When Si3C5 (P-43m) is calculated with r²SCAN, the calculated minimum direct band gap is 1.783 eV.
When SrAs2O6 (P-31m) (at 8 GPa) is calculated with GW (G₀W₀@PBE), the calculated minimum direct band gap is 7.002 eV.
When NbInO4 (Cmmm) ((010) plane strained biaxially by +1.2%) is calculated with HSE06@PBE, the calculated minimum direct band gap is 3.978 eV.
We ran GGA-PBEsol on PdPtF8 (C2) ([100] axis strained uniaxially by -0.5%) and found that its calculated minimum direct band gap is 0.725 eV.
We ran HSE06@PBE on SnGe3Se3Te (Pm) (+0.75% uniaxial strain along [010]) and found that its calculated minimum direct band gap is 1.018 eV.
Experimentally, unstrained BeO (P63mc) has a band gap of 10.6 eV. We ran HSE on α-BeO ((10-10) plane strained biaxially by +1.6%) and found that its calculated minimum direct band gap is 9.171 eV.
We ran r²SCAN on Ba2RbCsCl6 (P4/mmm) and found that its calculated minimum direct band gap is 5.282 eV.
When unstrained Li3VO4 (Pmn21) is measured, the optical gap is 3.87 eV (single crystal, UV-visible transmission edge). We ran GGA-PBEsol on Li3VO4 (Pmn21) (-0.75% biaxial strain in the (001) plane) and found that its calculated minimum direct band gap is 4.107 eV.
When In2GaBN4 (Cm) is calculated with DFT-LDA, the calculated minimum direct band gap is 0.442 eV.
We ran PBE0@PBE on ZnBeS2 (I-42d) and found that its calculated minimum direct band gap is 4.884 eV.
We ran HSE06@PBE on ZnCd3Mg2Te6 (C222) ([100] axis strained uniaxially by +1%) and found that its calculated minimum direct band gap is 1.966 eV.
We ran GGA-PBEsol on Li2TaNbO6 (R-3) (-3% uniaxial strain along [11-20]) and found that its calculated minimum direct band gap is 2.975 eV.